First-principles data

Calculations on Ba₄CaO₅ (I4/mmm) (+0.8% equibiaxial strain in (100)) with PBE yield a theoretical band gap of 2.15 eV. Calculations on ZrTe₂ (P-3m1) with r2SCAN+rVV10 yield a formation energy of -1.06 eV per atom. Measurements on ZrTe2 (P-3m1) find a formation enthalpy of -294.1 kJ/mol (powder, 298.15 K, fluorine combustion calorimetry). Calculations on Li₄Cr₃ZnO₈ (R-3m) with PBE+U yield a formation energy of -2.23 eV per atom. Calculations on tetrataenite (FeNi) with EAM (force field) yield a volume of 11.3 Å³ per atom. When it is measured, the volume is 11.49 Å³/atom (diffraction).